{"formula": "MgZn3S4", "sg": "R3m", "measured": "Zn0.75Mg0.25S (alloy, P63mc): band gap 3.95 eV (film, 300 K, optical transmission)", "xc": "hybrid DFT (HSE06)", "calculated band gap [eV]": 3.2}
{"formula": "Y2PtO5", "sg": "C2/m", "xc": "DFT (r2SCAN)", "calculated band gap [eV]": 2.1}
{"formula": "KClO3 (chlorate of potash)", "sg": "I-43m", "measured": "KClO3 (P21/m): band gap 8.0 eV (reflection and photoemission yield spectra)", "xc": "DD-RSH-CAM", "calculated band gap [eV]": 9.7}
{"formula": "Zn2Nb2Se5", "sg": "Pca21", "xc": "r2SCAN+rVV10", "calculated band gap [eV]": 0.0}
{"formula": "AuGaSiO5", "sg": "Pnma", "xc": "DFT (r2SCAN)", "calculated band gap [eV]": 1.9}
{"formula": "TiO2 (titania)", "sg": "P-3m1", "measured": "TiO2 (phase not stated): band gap 3.0 eV (bulk)", "xc": "r2SCAN+rVV10", "calculated band gap [eV]": 2.9}
{"formula": "Cr2O3", "sg": "P321", "measured": "Cr2O3 (eskolaite, R-3c): band gap 3.5 eV", "xc": "r2SCAN+U", "calculated band gap [eV]": 2.6}
{"formula": "AgZn2InSe4", "sg": "P-3m1", "xc": "HSEsol", "calculated band gap [eV]": 0.1}
{"formula": "Ti2AuZnSb3", "sg": "Cm", "xc": "DFT (r2SCAN)", "calculated band gap [eV]": 0.0}
{"formula": "Ca4PbTe5", "sg": "I4/m", "xc": "r2SCAN+rVV10", "calculated band gap [eV]": 2.1}
{"formula": "BiMoO4", "sg": "C2/c", "xc": "DFT (r2SCAN)", "calculated band gap [eV]": 0.0}
{"formula": "Sr2ScO3Cl", "sg": "P4/nmm", "xc": "hybrid DFT (HSE06)", "calculated band gap [eV]": 5.5}
{"formula": "Ti2SiO6", "sg": "P-31m", "xc": "hybrid DFT (HSE06)", "calculated band gap [eV]": 2.7}
{"formula": "InSe (indium monoselenide)", "sg": "I4/m", "measured": "InSe (γ, R3m): band gap 1.25 eV (single crystal, 298 K, PL peak energy, exfoliated multilayer flake about 20 nm thick, photoluminescence)", "xc": "r2SCAN+rVV10", "calculated band gap [eV]": 1.6}
{"formula": "BaB2C2", "sg": "I4/mcm", "xc": "hybrid DFT (HSE06)", "calculated band gap [eV]": 0.4}
{"formula": "Co8Al", "sg": "I4/mmm", "xc": "DFT (r2SCAN)", "calculated band gap [eV]": 0.0}
{"formula": "TiMoCo2Ge2", "sg": "P-42c", "xc": "r2SCAN+rVV10", "calculated band gap [eV]": 0.6}
{"formula": "CoPtGa2O6", "sg": "Pnnm", "xc": "r2SCAN+U", "calculated band gap [eV]": 1.4}
{"formula": "CuAuSe", "sg": "P21", "case": "no spin", "xc": "r2SCAN+rVV10", "calculated band gap [eV]": 0.0}
{"formula": "rock-salt zirconium monocarbide", "case": "no spin", "xc": "DFT (r2SCAN)", "calculated band gap [eV]": 0.0}
{"formula": "Sn2NbTe6", "sg": "P2", "xc": "r2SCAN+rVV10", "calculated band gap [eV]": 0.0}
{"formula": "CuIn3Te5", "sg": "P1", "xc": "r2SCAN+rVV10", "calculated band gap [eV]": 0.8}
{"formula": "Cr2MnGe", "sg": "P4/nmm", "xc": "DFT (r2SCAN)", "calculated band gap [eV]": 0.0}
{"formula": "CuMg4V2O10", "sg": "P1", "xc": "hybrid DFT (HSE06)", "calculated band gap [eV]": 2.6}